At the MS1 level, a neutral Au-on-U antisite defect (Au_{U}) in U-Au-Al compound UAu2Al2 [Cmme, orthorhombic] (supercell size: 30 atoms, reference: pure elements) (remark: not the ground state; doubtful: it includes the strain energy of another functional's geometry) shows a formation energy of -0.1 eV.
At the SevenNet-l3i5 (machine-learned potential) level, a neutral Ga-on-Cd antisite defect (Ga_{Cd}) (site 1 of 3) in Ga2Cd3GeO8 [Cm, monoclinic] (supercell size: 28 atoms, reference: pure elements) shows a formation energy of -2.2 eV.
At the DFT (PBEsol) level, the indium titanium fluoride In2TiF6 [C2/m, monoclinic] shows a lattice constant a of 6.669 Å, a lattice constant b of 7.508 Å, a lattice constant c of 6.749 Å, a density of 4.156 g/cm³, a mean distance to the nearest neighbour of 2.014 Å and a β of the conventional cell of 112.2 °.
At the HSE06 hybrid DFT level, a neutral Mn monovacancy (V_{Mn}) in Ta-Mn compound Ta2Mn [I4/mmm, tetragonal] (Ta-rich limit, 27-atom supercell) (remark: doubtful: it includes the strain energy of another functional's geometry) shows a formation energy of 2.1 eV.
According to TASK, a neutral S vacancy (site 7 of 10) in TaMo4S10 [Cm] (30-atom cell) has a density of states within about 0.4 eV of the Fermi level of 0.150 states/eV per atom.
According to HSE06 hybrid DFT, the (010) surface of cadmium zinc selenide Cd2ZnSe3 [Imm2, orthorhombic] (6.3 Å thick) has a calculated band gap of 2.3 eV. When bulk Cd2ZnSe3 (alloy, P63mc) is measured, the band gap is 1.99 eV (295 K, photoluminescence).
According to HSE06 hybrid DFT, a neutral Ge-on-Ru antisite in Ru4Zn2GaGe [P4/mmm] (32-atom cell) has a density of states within about 0.4 eV of the Fermi level of 0.577 states/eV per atom.
According to HSE06 hybrid DFT, the Ba-Pt-Zn compound BaPtZn3 [I4mm, tetragonal] has a density of states within about 0.4 eV of the Fermi level of 0.429 states/eV per atom.
According to HISS, the (100) surface of Pb7S5Se2 [P-1] (8.2 Å film) has an electron affinity of 3.4 eV.
According to DFT-LDA, a neutral Sb-on-Fe antisite in BaFe4Sb12 [Im-3] (34-atom cell) has a density of states within about 0.4 eV of the Fermi level of 0.438 states/eV per atom, a net spin moment of the cell of 0.005 μB and a largest spin moment on one atom of 0.001 μB.
At the r2SCAN meta-GGA level, TaNbMnRu3 [I4/mmm] shows a magnetic moment of 0.8 μB per atom.
According to EAM (force field), the Ta-Ti-Mo compound Ta3TiMo5 [Cm, monoclinic] has a bulk modulus of 216 GPa.
According to EAM (force field), the (11-20) surface of Pd-Au compound PdAu2 [R-3m, rhombohedral] (8.5 Å thick) has a surface energy of 1.3 J/m².
At the HSE06 hybrid DFT level, a (0001) film of Rh2Pd3 (about 11 Å thick ({111} on the underlying cubic axes), with Co for the outermost Rh) shows a calculated band gap of 0.0 eV.
At the r2SCAN meta-GGA level, Lu on the Y site (Lu_{Y}) in Y-Rh-Au compound YRhAu2 [P4/mmm, tetragonal] (1 in every 8 substituted) shows a lattice constant a of 4.078 Å, a lattice constant c of 4.338 Å, a mean distance from the doped site to its 12 nearest neighbours of 2.927 Å and a change in volume per atom of -0.418 %.
At the HSE06 hybrid DFT level, a neutral Al monovacancy (V_{Al}) (site 2 of 4) in Ti-Al compound TiAl7 [C2/m, monoclinic] (simulation box of 32 atoms) shows a density of states within about 0.4 eV of the Fermi level of 0.397 states/eV per atom.